C9H8INO2S (P-1, #2)
functional: r2SCAN+D3(BJ)
a: 4.225 Å
lattice parameter b: 9.231 Å
c lattice constant: 13.62 Å
mass per unit volume: 2.030 g/cm3
mean nearest-neighbour distance: 1.244 Å
shortest H nearest-neighbour distance: 1.088 Å
experimental value: a = 4.313, b = 9.435, c = 13.821 Å (298 K, on the paper's own axes)

potassium yttrium oxide KYO2 (P6_3/mmc, #194)
functional: r²SCAN
a: 3.452 Å
c lattice constant: 12.43 Å
mass per unit volume: 4.141 g/cm3
mean nearest-neighbour distance: 2.425 Å

ZnNiO2 (Pmmm)
functional: PBEsol
a: 2.960 Å
lattice parameter b: 2.967 Å
c lattice constant: 4.197 Å
mass per unit volume: 7.030 g/cm3
mean nearest-neighbour distance: 2.096 Å

titanium monosulphide (P-6m2, #187), (11-20) biaxial strain, ε = +1.6%
functional: r²SCAN
a: 3.298 Å
c lattice constant: 3.268 Å
mass per unit volume: 4.370 g/cm3
mean nearest-neighbour distance: 2.494 Å
shortest Ti nearest-neighbour distance: 2.494 Å
longest Ti bond length in the first coordination shell: 2.510 Å
experimental value: unstrained TiS (P-6m2): a = 3.287, c = 3.21 Å (powder); unstrained TiS (hexagonal, P63/mmc): density = 4.46 g/cm³ (theoretical density)

Nb3Si5C8 (P3m1), -1.2% uniaxial strain along [1-100]
functional: r²SCAN
a: 3.156 Å
c lattice constant: 21.66 Å
mass per unit volume: 4.548 g/cm3
mean nearest-neighbour distance: 1.930 Å
shortest Si nearest-neighbour distance: 1.878 Å
longest Si bond length in the first coordination shell: 1.956 Å

CH7P7O4 (Pc, #7), (100) biaxial strain, ε = +2%
functional: HSE06+D3
a: 3.748 Å
lattice parameter b: 8.910 Å
c lattice constant: 17.61 Å
mass per unit volume: 1.716 g/cm3
mean nearest-neighbour distance: 1.481 Å
shortest P nearest-neighbour distance: 1.406 Å

hafnium niobium tungsten carbide Hf2Nb2WC5 (R3m, #160), (0001) biaxial strain, ε = -0.8%
functional: r²SCAN
a: 3.169 Å
c lattice constant: 39.24 Å
mass per unit volume: 11.49 g/cm3
mean nearest-neighbour distance: 2.236 Å
shortest C nearest-neighbour distance: 2.195 Å
longest C bond length in the first coordination shell: 2.293 Å

MnPt7Si2 (I4/mmm)
functional: PBEsol
a: 3.929 Å
c lattice constant: 19.45 Å
mass per unit volume: 16.33 g/cm3
mean nearest-neighbour distance: 2.502 Å

Ti2Nb4Ni9 (Cm)
functional: r²SCAN
a: 8.439 Å
lattice parameter b: 11.04 Å
c lattice constant: 5.963 Å
mass per unit volume: 8.400 g/cm3
mean nearest-neighbour distance: 2.508 Å
β (conventional cell): 134.9 deg

SnGeSe2 (Pmn21), +0.5% uniaxial strain along [100]
functional: r2SCAN+rVV10
a: 3.983 Å
lattice parameter b: 11.23 Å
c lattice constant: 4.555 Å
mass per unit volume: 5.692 g/cm3
mean nearest-neighbour distance: 2.653 Å
shortest Sn nearest-neighbour distance: 2.754 Å

Mn-Fe-Co compound Mn3Fe2Co2 (Fmmm, #69), under 6 GPa pressure
functional: r²SCAN
remark: doubtful: the run may have ended in a false, metastable or unconverged electronic or spin state
a: 2.741 Å
lattice parameter b: 4.030 Å
c lattice constant: 28.09 Å
mass per unit volume: 8.444 g/cm3
mean nearest-neighbour distance: 2.415 Å
shortest Fe nearest-neighbour distance: 2.406 Å

caesium lead triiodide (Cmcm, #63)
functional: HSE06
a: 4.790 Å
lattice parameter b: 16.20 Å
c lattice constant: 12.30 Å
mass per unit volume: 5.014 g/cm3
mean nearest-neighbour distance: 3.370 Å

hafnium zirconium sulfide Hf3ZrS8 (R-3m, #166)
functional: r2SCAN+D3(BJ)
a: 7.272 Å
c lattice constant: 17.94 Å
mass per unit volume: 5.355 g/cm3
mean nearest-neighbour distance: 2.537 Å

Cu-Zn compound Cu4Zn3 (Immm, #71)
functional: r²SCAN
a: 2.652 Å
lattice parameter b: 3.514 Å
c lattice constant: 18.47 Å
mass per unit volume: 8.688 g/cm3
mean nearest-neighbour distance: 2.555 Å
shortest Zn nearest-neighbour distance: 2.544 Å

hafnium zirconium oxide HfZr2O (C2, #5), under 9 GPa pressure
functional: r²SCAN
a: 5.495 Å
lattice parameter b: 9.591 Å
c lattice constant: 5.070 Å
mass per unit volume: 9.370 g/cm3
mean nearest-neighbour distance: 2.215 Å
shortest Zr nearest-neighbour distance: 2.228 Å

barium niobium oxide BaNb5O8 (P4/m, #83)
functional: r²SCAN
a: 6.623 Å
c lattice constant: 4.119 Å
mass per unit volume: 6.709 g/cm3
mean nearest-neighbour distance: 2.131 Å

RbOsBr6 (R-3m), at 1 GPa
functional: HSE06
a: 7.087 Å
c lattice constant: 19.23 Å
mass per unit volume: 4.498 g/cm3
mean nearest-neighbour distance: 2.640 Å
mean bond length between the Rb site and its 12 nearest neighbours: 3.970 Å

Mn-Fe-Co-Ni compound MnFeCoNi (R3m, #160)
functional: PBEsol
a: 2.438 Å
c lattice constant: 24.15 Å
mass per unit volume: 9.154 g/cm3
mean nearest-neighbour distance: 2.417 Å
shortest Fe nearest-neighbour distance: 2.438 Å
longest Fe bond length in the first coordination shell: 2.485 Å

Sr2ZnGeN (P2_1/m, #11)
functional: PBEsol
a: 7.118 Å
lattice parameter b: 3.758 Å
c lattice constant: 8.944 Å
mass per unit volume: 4.808 g/cm3
mean nearest-neighbour distance: 2.280 Å
β (conventional cell): 109.1 deg

barium strontium copper oxide Ba3SrCu4O8 (Cm, #8), (010) biaxial strain, ε = +1%
functional: r²SCAN
a: 7.837 Å
lattice parameter b: 7.992 Å
c lattice constant: 8.505 Å
mass per unit volume: 5.654 g/cm3
mean nearest-neighbour distance: 2.078 Å
shortest Cu nearest-neighbour distance: 1.876 Å

Nb5Ir7 (Pmm2)
functional: r²SCAN
a: 2.826 Å
lattice parameter b: 13.71 Å
c lattice constant: 4.832 Å
mass per unit volume: 16.05 g/cm3
mean nearest-neighbour distance: 2.747 Å
shortest Ir nearest-neighbour distance: 2.716 Å

rubidium gold sulfide RbAuS2 (Cmcm, #63)
functional: HSE06
a: 5.756 Å
lattice parameter b: 13.96 Å
c lattice constant: 6.983 Å
mass per unit volume: 4.104 g/cm3
mean nearest-neighbour distance: 2.615 Å

β-manganese monoboride, spin spiral with a rotation angle of 90°
functional: PBEsol
a: 5.522 Å
lattice parameter b: 2.863 Å
c lattice constant: 4.040 Å
mass per unit volume: 6.837 g/cm3
mean nearest-neighbour distance: 1.944 Å
experimental value: MnB (Pnma): a = 5.563, b = 2.977, c = 4.147 Å (300 K, diffraction, on the paper's own axes); MnB (orthorhombic, Pnma): density = 6.45 g/cm³ (298 K)

epsilon-tantalum(III) nitride (P-62m, #189), [1-100] axis strained uniaxially by +1%
functional: r²SCAN
a: 5.244 Å
c lattice constant: 2.909 Å
mass per unit volume: 14.11 g/cm3
mean nearest-neighbour distance: 2.086 Å
shortest Ta nearest-neighbour distance: 2.041 Å
longest Ta bond length in the first coordination shell: 2.174 Å
experimental value: unstrained TaN (hexagonal, P-62m): density = 14.36 g/cm³ (theoretical density); unstrained TaN (ε, hexagonal, P-62m): a = 5.191, c = 2.906 Å